Co2Cu3 (R-3m), -3% biaxial strain in the (0001) plane; DFT (PBEsol); atomic volume 10.5 Å^3/atom
trigonal Hf$_3$TiAl$_2$C$_2$ (P$\bar{3}$m1), biaxially strained by +0.75% in the (0001) plane; PET-OMAD-S (machine-learned potential); atomic volume 15.8 Å^3/atom
rhombohedral Mg$_2$Zn$_3$S$_4$Se (R3m); DFT (PBEsol); atomic volume 21.2 Å^3/atom
monoclinic Cu$_6$Al$_5$ (C2/c); DFT (PBEsol); atomic volume 14.2 Å^3/atom
monoclinic ScAlN$_2$ (C2/m), -3% [001] uniaxial strain; DFT (PBEsol); atomic volume 9.6 Å^3/atom
monoclinic Fe$_9$CoPtPd (Pm), -0.8% [001] uniaxial strain; DFT (PBEsol); atomic volume 12.0 Å^3/atom
TaNbO5 (I4mm); DFT (PBE); atomic volume 19.1 Å^3/atom
orthorhombic BiSbTe$_3$ (Pmc2$_1$), biaxially strained by -0.8% in the (001) plane; PET-OMAD-S+D3(BJ) (machine-learned potential); atomic volume 29.9 Å^3/atom
trigonal W$_2$Mo$_2$S$_7$Se (P3m1), biaxially strained by -1% in the (0001) plane; MACE-MPA-0+D3(BJ) (machine-learned potential); atomic volume 17.9 Å^3/atom
monoclinic Co$_2$Ag$_2$In$_3$Al$_3$ (Pm); DFT (PBEsol); atomic volume 17.3 Å^3/atom
monoclinic Ta$_5$NbV$_2$C$_8$ (P2/m), +1.5% [100] uniaxial strain; DFT (PBE); atomic volume 10.8 Å^3/atom
Hf2Ti2TaN5 (R3m); DFT-LDA; atomic volume 10.2 Å^3/atom
monoclinic Pd$_2$GeSi (P2$_1$/m), biaxially strained by -1.2% in the (001) plane; PET-OMat-S (machine-learned potential); atomic volume 15.7 Å^3/atom
monoclinic ZrTi$_2$N$_3$ (C2/m), biaxially strained by -1.2% in the (010) plane; r2SCAN meta-GGA; atomic volume 10.3 Å^3/atom
rhombohedral Li$_8$GeO$_6$ (R$\bar{3}$); SevenNet-l3i5+D3(BJ) (machine-learned potential); atomic volume 8.0 Å^3/atom [measured: Li8GeO6 (P63cm): volume 9.37 Å³/atom (diffraction)]
monoclinic Ta$_5$MoC$_6$ (C2/m); optB88-vdW; atomic volume 11.1 Å^3/atom